- GaAl2N3 (P-3m1), pressure: 6 GPa: DFT (LDA) average volume per atom 8 Å^3/atom
- Sb2S2Se (R-3m), pressure: 4.5 GPa: HSE06+D3(BJ) average volume per atom 22 Å^3/atom
- InGaSb2 (Pmn2_1): r2SCAN+SOC average volume per atom 32 Å^3/atom
- RaSnO3 (Pm-3m): DFT-PBEsol average volume per atom 14 Å^3/atom
- ZnHg3TeSe3 (Cm): PET-OMat-S (machine-learned potential) average volume per atom 30 Å^3/atom
- RbScO2 (P4/nmm): vdW-DF-cx average volume per atom 17 Å^3/atom; vs lab value: RbScO2 (P63/mmc): volume 14.63 Å³/atom (diffraction)
- SiGe (P-3m1): GFN1-xTB (tight binding) average volume per atom 23 Å^3/atom
- Ag2AlBS4 (I-4), -0.75% biaxial strain in the (001) plane: DFT-r2SCAN average volume per atom 19 Å^3/atom
- FeCu2Al4 (I4/mmm): HSE03 average volume per atom 14 Å^3/atom
- ScSe2 (C2/m): DFT-r2SCAN average volume per atom 22 Å^3/atom
- KAlSiO4 (I-4): revTPSS average volume per atom 16 Å^3/atom; vs lab value: KAlSiO4 (P63): volume 14.35 Å³/atom (diffraction)
- KCuCl2 (I-42d): PET-MAD-S 1.6+D3(BJ) (machine-learned potential) (remark: doubtful: it relaxed to a cell whose proportions differ from the given one's by over 8%) average volume per atom 23 Å^3/atom
- Nowotny–Juza LiZnAs, [110] axis strained uniaxially by -1%: SevenNet-l3i5 (machine-learned potential) average volume per atom 18 Å^3/atom
- Ag (Fm-3m), biaxial ε∥ = +1.5%, (110) plane: r2SCAN+D4 average volume per atom 17 Å^3/atom; vs lab value: unstrained Ag (Fm-3m): volume 16.87 Å³/atom (diffraction)
- CuAlTe2 (I-42d), biaxial ε∥ = +3%, (100) plane: r2SCAN+D3(BJ)-ATM average volume per atom 28 Å^3/atom
- GeSi4C4Sn (I-4): PET-OMAD-S (machine-learned potential) average volume per atom 13 Å^3/atom
- Ba3Bi4O9 (R32): MACE-MPA-0 (machine-learned potential) average volume per atom 21 Å^3/atom
- RbLi2Sb (R3m): PET-OMat-S (machine-learned potential) average volume per atom 33 Å^3/atom
- InGa2P3 (P3m1), biaxial ε∥ = -0.8%, (0001) plane: DFT (LDA) average volume per atom 21 Å^3/atom
- SiSn (Imm2), [001] axis strained uniaxially by -1.5%: MACE-MPA-0 (machine-learned potential) average volume per atom 29 Å^3/atom
- monoclinic WO3 (P2_1/c), [100] axis strained uniaxially by -2%: DFT-PBEsol average volume per atom 14 Å^3/atom; vs lab value: unstrained WO3 (P21/c): volume 13.24 Å³/atom (diffraction)
- AgZn2AlO4 (I-42m): DFT-PBEsol average volume per atom 12 Å^3/atom
- OsCuAl (P4/nmm): DFT-HSE06 average volume per atom 13 Å^3/atom
- In3GaP2As2 (Amm2): DFT-r2SCAN average volume per atom 26 Å^3/atom